Computed values

At the r2SCANh level, orthorhombic In1 N3 W1 (Pmc2₁, No. 26) ((001) plane strained biaxially by +1%) shows an energy at which optical absorption first reaches 10 per micrometre of 2.503 eV, a reflectance at 589 nm of 35.59 %, an index of refraction at 589 nm of 3.950, an extinction coefficient k at 589 nm of 0.171, an index of refraction at 193 nm of 2.133 and an extinction coefficient k at 193 nm of 1.718.

According to HSE06, hexagonal Ge1 Mn6 Zn1 (P6̄m2, No. 187) has a volume per atom of 16.7 Å^3/atom.

At the r2SCAN+D3(BJ) level, trigonal Cl1 H2 I3 La1 Sc1 (P3m1, No. 156) shows a volume per atom of 25.1 Å^3/atom.

At the PBEsol level, Ga3AlP2SbAs (P1) (at 2 GPa) shows a directionally averaged hole effective mass (harmonic mean) of 0.154 m₀.

At the PBEsol level, cubic Ge1 Rh1 (F4̄3m, No. 216) shows a heat of formation of 0.03 eV atom⁻¹. Experimentally, Ge1 Rh1 (Pnma) has a formation enthalpy of -110 kJ/mol (by direct synthesis calorimetry).

According to PET-OMAD-S (machine-learned potential), monoclinic Ba3 Bi4 In2 (C2/m, No. 12) (+0.5% [001] uniaxial strain) has an energy relative to the unstrained structure of 0.092 meV atom⁻¹ and a uniaxial stress σ (positive in tension) of 0.169 GPa.

According to MACE-MPA-0 (machine-learned potential), rhombohedral As1 Cu1 Ge1 Se1 (R3m, No. 160) has a stiffness matrix element C44 of 19.75 GPa, a Poisson's ratio (Hill) of 0.331, a longitudinal sound velocity vl (polycrystalline) of 3.953 km/s, a polycrystalline transverse sound velocity of 1.987 km/s and a Debye temperature from elastic wave velocities of 235.3 K.

At the LDA level, orthorhombic Ag2 Fe1 (Pnma, No. 62) shows a calculated E_gap of 0.00 eV.

At the PBEsol level, tetragonal Ge1 Ta1 Y1 (I4/mmm, No. 139) shows a calculated E_gap of 0.00 eV.

At the HISS level, Hf9Pd11 (I4/m) (on the lattice of Hf9Ni11) shows a density of electronic states g(E) within roughly 0.4 eV on either side of the Fermi level of 0.441 states/eV per atom.

According to MACE-MPA-0 (machine-learned potential), rhombohedral Ir2 Ni2 Pt3 (R3m, No. 160) has a heat of formation of 0.02 eV atom⁻¹.

At the LDA level, rhombohedral Al7 As4 P2 Sb1 (R3m, No. 160) (pressure: 4 GPa) (remark: doubtful: the gap is so narrow that the bands may be crossed or inverted) shows a calculated E_gap of 0.07 eV.

At the PET-MAD-S 1.6 (machine-learned potential) level, tetragonal Pb5 S3 Se3 Sn1 (P4/mmm, No. 123) shows a volume per atom of 27.8 Å^3/atom.

According to PET-OMat-S (machine-learned potential), trigonal S1 Te5 Zn6 (P3m1, No. 156) ((101̄0) plane strained biaxially by +3%) has a volume per atom of 29.1 Å^3/atom.

At the PBEsol level, monoclinic ordered CuBS₁.₅Se₀.₅ (Pc, No. 7) shows a directionally averaged hole effective mass (harmonic mean) of 0.451 m₀ and an energy difference ΔE with respect to the C2 arrangement having 50% dissimilar-atom pairs of 3.223 meV atom⁻¹.

According to BEEF-vdW, rhombohedral C8 Mo1 Si5 W2 (R3m, No. 160) has a density of electronic states g(E) within roughly 0.4 eV on either side of the Fermi level of 0.342 states/eV per atom.

At the rev-vdW-DF2 level, Sn2VSe5S (Cm) shows a density of electronic states g(E) within roughly 0.2 eV on either side of the Fermi level of 0.410 states/eV per atom, a near-EF spin polarization of 37.86 % and a highest spin moment of any atom of 0.595 Bohr magnetons.

At the PET-OMat-S (machine-learned potential) level, trigonal Br1 Cu1 I1 Tl1 (P3m1, No. 156) (remark: without LO-TO splitting) shows a top zone-centre optical mode of 132 1/cm.

At the r2SCAN level, hexagonal ordered Mg₆ZnIn₁.₅Ga₀.₅ (P6̄, No. 174) (+3% biaxial strain parallel to (101̄0), zero out-of-plane strain) shows a density of electronic states g(E) within roughly 0.4 eV on either side of the Fermi level of 0.376 states/eV per atom, an energy relative to the unstrained structure of 12.20 meV atom⁻¹ and a mean in-plane stress (negative in compression) of 2.783 GPa.

At the LDA level, rhombohedral ordered In₀.₆₂₅Al₀.₃₇₅P₀.₅Sb₀.₅ (R3m, No. 160) ((0001) plane strained biaxially by -0.8%) shows a calculated E_gap of 0.00 eV.

According to LDA, wurtzite ZnS (P63mc) (+3.6% shear strain between [1-100] and [11-20]) has a calculated E_gap of 2.14 eV. Measurements on unstrained ZnS (2H, P63mc) find a band gap of 3.91 eV (2 K, gap at Gamma).

At the LAK level, tetragonal Nb1 Pd1 Ta1 (P4/nmm, No. 129) shows a density of electronic states g(E) within roughly 0.2 eV on either side of the Fermi level of 0.763 states/eV per atom.

According to PET-MAD-S 1.6 (machine-learned potential), tetragonal Ag4 Sr1 (I4/mmm, No. 139) has a stiffness matrix element C44 of 19.43 GPa, a Poisson's ratio (Hill) of 0.383, a longitudinal sound velocity vl (polycrystalline) of 3.159 km/s, a polycrystalline transverse sound velocity of 1.377 km/s and a Debye temperature from elastic wave velocities of 162.7 K.

At the HSE06 level, monoclinic Cd1 Cu2 Ge1 S2 Te2 (C2, No. 5) shows a calculated E_gap of 0.73 eV.

According to HSE06+BSE, rhombohedral Lu₆MoO₁₂ (R3̄, No. 148) (remark: doubtful) has a binding energy of the first direct exciton of 0.914 eV, an energy of the lowest optically active exciton of 3.126 eV and a RI at 589 nm (incl. excitons) of 2.188.

At the rev-vdW-DF2 level, tetragonal ordered Lu₂Sn₀.₅Si₀.₅S (I4̄m2, No. 119) shows a volume per atom of 22.4 Å^3/atom.

According to r2SCAN, CoSnBiSb (Pm) has a magnetic moment per atom of 0.46 μ_B/atom.

At the r2SCAN level, trigonal S5 Te1 W2 Zr1 (P3m1, No. 156) shows a density of electronic states g(E) within roughly 0.2 eV on either side of the Fermi level of 0.222 states/eV per atom.

According to r2SCAN, rhombohedral Br6 In1 Ti1 (R3̄, No. 148) has a unit-cell parameter a of 6.633 angstrom, a c lattice constant of 18.05 angstrom, a mass density of 4.650 g/cc and a mean nearest-neighbour distance of 2.573 angstrom.

According to PBEsol, monoclinic Cu2 Ge1 Te3 (Cm, No. 8) (ordered Cm structure) has a density of electronic states g(E) within roughly 0.4 eV on either side of the Fermi level of 0.413 states/eV per atom and a total energy with respect to the Imm2-ordered phase of 36.10 meV atom⁻¹.

According to MACE-MPA-0 (machine-learned potential), Heusler TiNi₂Al ((001) plane strained biaxially by -1.6%) has an energy relative to the unstrained structure of 2.244 meV atom⁻¹ and a mean in-plane stress (negative in compression) of -1.657 GPa.

At the rSCAN level, UFe3B2 (P6/mmm) (+4.5% biaxial strain in the (0001) plane) shows a density of electronic states g(E) within roughly 0.2 eV on either side of the Fermi level of 0.742 states/eV per atom, an energy relative to the unstrained structure of 68.40 meV atom⁻¹ and a mean in-plane stress (negative in compression) of 21.36 GPa.